Within r²SCAN+D3(BJ), orthorhombic GaAuSe2 [Ibam] is found to have an electron band mass of 0.16 mₑ.
Within DFT-r2SCAN, orthorhombic PbCuHf [Pnma] is found to have a longest Hf–neighbour distance in the first coordination sphere of 3.383 Å.
tetragonal MoFeCa2O6 [P4/mmm] was studied in DFT-r2SCAN (remark: doubtful), where its magnetic moment equals 0.4 μ_B/atom. Experiment gives MoFeCa2O6 (B-site ordered monoclinic double perovskite, P21/c) a saturation moment per atom of 0.36 μB (ceramic, 5 K, SQUID magnetometry).
Within DFT-HSE06, a two-dimensional (2D) nanosheet of Sn3TiSe8 (in-plane uniaxial ε = +1.5%, ⊥ shortest lattice translation) is found to have a computed minimum direct band gap of 1.227 eV, an energy difference ΔE with respect to the unstrained lattice of 1.716 meV per atom and a uniaxial membrane stress (negative in compression) of 0.891 N/m.
Ca6TaSO7 [F-43m] was studied in CHGNet 0.3.0 (machine-learned potential), where its wavenumber of the lowest-lying optical phonon at the Brillouin zone centre (negative if imaginary) equals -57.99 1/cm.
Within rev-vdW-DF2, SnZrSSe3 [P21/m] is found to have a mean atomic volume of 25 Å³ per atom.
Within DFT-r2SCAN, trigonal PtCo2PdGe2 [P3m1] is found to have a N(E) within ~0.2 eV of EF of 0.722 states/eV per atom, a VRH shear modulus G of 40.37 GPa, a Young's modulus (Voigt–Reuss–Hill average) of 111.6 GPa, an elastic tensor component C11 of 283.8 GPa, an elastic tensor component C12 of 193.4 GPa and an elastic tensor component C13 of 141.2 GPa.
Within vdW-DF-C09, monoclinic Pt3MoS8 [C2/m] (remark: not the ground state) is found to have a computed Eg of 0.0 eV.
tetragonal SnMnNa2Te4 [P-4] was studied in DD-PBE0, where its largest local spin magnetic moment μ_spin equals 4.231 μ_B and its median of the energy distribution of optical transitions equals 3.670 eV.
Within DFT-r2SCAN, monoclinic In2Sc2YN5 [C2/m] is found to have a D_calc of 6.309 g cm⁻³, an average nearest-neighbor distance of 2.276 Å, an a-axis length of 5.684 Å, a b-axis lattice constant of 16.54 Å, a unit-cell parameter c of 5.681 Å and an interaxial angle β in the conventional cell of 109.4 °.
monoclinic NbTa2SbO10 [Pm] was studied in rev-vdW-DF2, where its computed Eg equals 1.8 eV.
Mg6TiO8 [Fm-3m] (+2% uniaxial strain along [001]) was studied in LAK (remark: doubtful), where its electron band mass equals 3.22 mₑ.
monoclinic Ga2Al2N2PAs [Pm] was studied in DFT (LDA) (remark: doubtful: it includes the strain energy of another functional's geometry), where its configurational energy (Cm ordering taken as zero) equals -1.268 meV per atom.
Within DFT-PBEsol, monoclinic WCrN2 [Cm] ((001) plane strained biaxially by -2.25%, remaining dimensions unchanged) is found to have a magnetic moment of 0.0 μ_B/atom.
Within PBEsol+DMFT, triclinic Ta4WCrZr2C8 [P-1] (-1.5% (001) biaxial strain) is found to have a computed Eg of 0.0 eV.
Within r²SCAN+D3(BJ), monoclinic BiLuO4 [P21/c] (remark: without LO-TO splitting) is found to have a maximum zone-center phonon frequency (no LO-TO splitting) of 679 1/cm.